First-principles data

With DFT (PBE), we obtain for Mn2PBr (space group R3m) (at 2 GPa) (remark: not the ground state) a magnetic moment of 1.79 Bohr magnetons per atom. When Bi (R-3m) is measured, the volume is 35.38 Å³/atom (diffraction). With PW91, we obtain for bismuth (Bi) (space group No. 129) (remark: doubtful) a volume of 35.1 Å^3/atom. With DFT (PBEsol), we obtain for Mg₃CdZn₄O₈ (space group No. 6) (uniaxial strain ε = +2% along [001]) an orientationally averaged effective hole mass (harmonic average) of 0.670 m₀, a strain energy of 2.159 meV per atom and a uniaxial normal stress (compression negative) of 2.920 GPa. With PBE+D3(BJ), we obtain for TaMoN₂Br₂ (space group No. 187) (remark: without LO-TO splitting) a highest Γ-point phonon frequency of 607 cm-1.